First-principles data

compound  symmetry  system  functional  remark  result  measured
CsLiSnBr6  No. 149  -  PBEsol  -  formation energy -1.27 eV/atom  -
MnCo  No. 51  -  MEAM (force field)  -  volume 11.4 Å³/atom  -
Ti4PbGe  P-6m2  -  AM05  doubtful: it includes the strain energy of another functional's geometry  Ti2Ge–Ti2Pb mixing energy (P63/mmc endmembers as reference) 54.26 meV per atom  -
MnCo3Ga4  P4/mmm  +3% uniaxial strain along [001]  HSE06  -  volume 13.1 Å³/atom  -
SnPtS3Se  P3m1  -  r2SCAN+D3(BJ)  -  volume 21.6 Å³/atom  -
Ti3Se  No. 63  -  PBEsol  -  lowest optical phonon frequency at Γ (imaginary shown as negative) 97.21 1/cm  -
NiTaO4  No. 119  -  AM05  -  calculated energy band gap 0.00 eV  -
Cd3ZnS3Se  No. 156  -  LDA  -  volume 23.2 Å³/atom  -
LaYTl2S4  P2/m  +0.8% biaxial strain in the (001) plane  MACE-MPA-0 (machine-learned potential)  -  energy relative to the unstrained structure 0.890 meV per atom; mean in-plane stress σ∥ (positive = tensile) 0.625 GPa  -
PtLiAgSb  No. 216  on the lattice of PtPdAgSb  LAK  -  DOS within ~0.2 eV of EF 0.289 states/eV per atom; ⟨vF⟩ 8.607 10⁵ m/s  -
Mg2IrPtCu4  I4/mmm  -  PBEsol  -  calculated energy band gap 0.00 eV  -
Cs4OCl2  No. 139  -  PBEsol  without LO-TO splitting  highest Γ-point phonon frequency 205 1/cm  -
InGa2Al3P6  No. 115  at 1 GPa  r2SCAN  -  ΔV/V -1.149 %  -
Sr3Ga2SnGe  No. 44  -  PBEsol  without LO-TO splitting  highest Γ-point phonon frequency 251 1/cm  -
Cu2HgSnS4  No. 121  +1.5% biaxial strain in the (001) plane  MACE-MPA-0 (machine-learned potential)  -  lowest optical phonon frequency at Γ (imaginary shown as negative) 45.31 1/cm  -
MgY2Cu  P4mm  -  N12  -  DOS within ~0.2 eV of EF 1.492 states/eV per atom; ⟨vF⟩ 2.566 10⁵ m/s  -
CePdSb  No. 194  -  PBEsol  -  K0 85 GPa  -
Ga5P2As2Sb  No. 160  -  PBEsol  -  lowest optical phonon frequency at Γ (imaginary shown as negative) 37.99 1/cm  -
In3GaAs3Sb  No. 6  +1.5% uniaxial strain along [001], other dimensions held  PBEsol  -  lowest optical phonon frequency at Γ (imaginary shown as negative) 32.32 1/cm  -
Mn5Mo  No. 12  -  PBEsol  -  formation energy 0.11 eV/atom  -
BiGaF6  R-3  -1% biaxial strain in the (11-20) plane  PET-OMAD-S (machine-learned potential)  -  lowest optical phonon frequency at Γ (imaginary shown as negative) 97.56 1/cm  -
CsRb3Pb4I12  No. 6  -  AM05  doubtful: it includes the strain energy of another functional's geometry  formation energy -1.07 eV/atom  -
SnGeO4  Cmmm  -  SevenNet-0 (machine-learned potential)  -  formation energy -1.64 eV/atom  -
Ba2CdO3  C2/c  on the lattice of Ba2ZnO3  PBEsol  -  calculated energy band gap 2.32 eV  -
molybdenum disulfide (MoS2)  No. 186  -  r2SCAN+rVV10  -  volume 17.8 Å³/atom  MoS2 (R3m): volume = 17.61 Å³/atom (diffraction)
LuScB2O6  No. 148  +1% uniaxial strain along [0001]  WC  -  calculated energy band gap 4.39 eV  -
Ga2Al2N3P  P3m1  +1.6% biaxial strain in the (0001) plane  PBEsol  -  volume 13.0 Å³/atom  -
Sc2InN3  No. 71  +1% uniaxial strain along [100]  r2SCAN  -  unit-cell parameter a 3.270 angstrom; cell length b 4.552 angstrom; c-axis lattice parameter 9.636 angstrom; density 5.713 g/cm³; average nearest-neighbor distance 2.248 angstrom; shortest Sc–neighbor distance in the first coordination shell 2.233 angstrom  -
Al4PAs2Sb  No. 115  -  HSE06  -  formation energy -0.53 eV/atom  -
Ca6Al2N  No. 12  -  PBEsol  -  DOS within ~0.2 eV of EF 1.108 states/eV per atom  -
CdBe3S2Te2  Pm  -  r2SCAN  -  lowest optical phonon frequency at Γ (imaginary shown as negative) 58.74 1/cm  -
YVOSe2  No. 12  at 2.5 GPa  r2SCAN  -  DOS within ~0.2 eV of EF 0.097 states/eV per atom; spin polarisation in the vicinity of the Fermi level 79.59 %; maximum local spin moment 1.921 μB  -